Compound, Symmetry, System, Theory, Remark, Result, experiment
cubic perovskite strontium ferrate(IV), "Pm-3m, no. 221", FM ordering, PW91, -, net moment 0.7 μB/atom, "SrFeO3 (Pm-3m): saturation moment per atom 0.7 μB (in a saturating field, 4 K, pulsed-field magnetization along [111])"
NiPdSi₂, "P2₁/m, no. 11", -, GGA-PBE, -, volume 14 Å³/atom, -
ordered Ge₁.₅Sn₁.₅N₄, "P-6, no. 174", -, GGA-PBE, -, volume 15 Å³/atom, -
alpha-quartz silica, -, "(0001) biaxial strain, ε = -2.4%", HSE06@PBE, -, calculated smallest direct gap 7.929 eV, "unstrained SiO2 (P42/mnm): optical gap 8.75 eV (single crystal, 290 K, optical absorption threshold)"
ZrTi₃Ge₄Si₄, "C2, no. 5", -, r2SCAN meta-GGA, -, volume 16 Å³/atom, -
TiTa₈AlC₆, "P-6m2, no. 187", -3% uniaxial strain parallel to [11-20], r2SCAN meta-GGA, -, calculated band gap 0.0 eV, -
TaAl₅, "P6₃22, no. 182", -, r2SCAN meta-GGA, -, volume 16 Å³/atom, -
Ta₃VO₁₀, "Pm, no. 6", "ε = -3% along [010], all other strain components zero", GGA-PBE, "doubtful: the cells may differ in a second way, such as a distortion that only some of them made, so their differences needn't come from the stated change", mean distance to the nearest neighbour 1.845 Å; shortest distance from O to its first shell of neighbours 1.606 Å; longest distance from O to its first shell of neighbours 2.222 Å, -
Bi2O2S, R-3m, -, PBE+D3(BJ), -, energy of formation -0.9 eV/atom, -
tetragonal CsPb2Cl5, I4/mcm, at 3 GPa, GGA-PBEsol, -, volume 26 Å³/atom, "CsPb2Cl5 (I4/mcm) at ambient pressure: volume 30.19 Å³/atom (223 K, diffraction)"
CdSnSSe, "P4/mmm, no. 123", -, MACE-MPA-0 (machine-learned potential), -, volume 24 Å³/atom, -
Ba₂Ti₂N₃F₃, "Cm, no. 8", "(010) biaxial strain, ε = +2.4%", DFT-LDA, -, density of states within about 0.2 eV of the Fermi level 0.266 states/eV per atom, -
HgCdSe2, P3m1, -, PBE0, -, calculated smallest direct gap 1.304 eV, -
K₄AgAuSbAs, "Cm, no. 8", -, HSE06@PBE, -, calculated band gap 1.6 eV, -
Cd2TiGeO6, R3, -2% biaxial strain in the (0001) plane, SevenNet-0 (machine-learned potential), -, volume 12 Å³/atom, -
CaMn₄O₈, "R-3m, no. 166", +1% biaxial (0001) strain at constant perpendicular cell length, GGA-PBEsol, -, mean distance to the nearest neighbour 1.953 Å; shortest distance from O to its first shell of neighbours 1.902 Å; longest distance from O to its first shell of neighbours 1.945 Å, -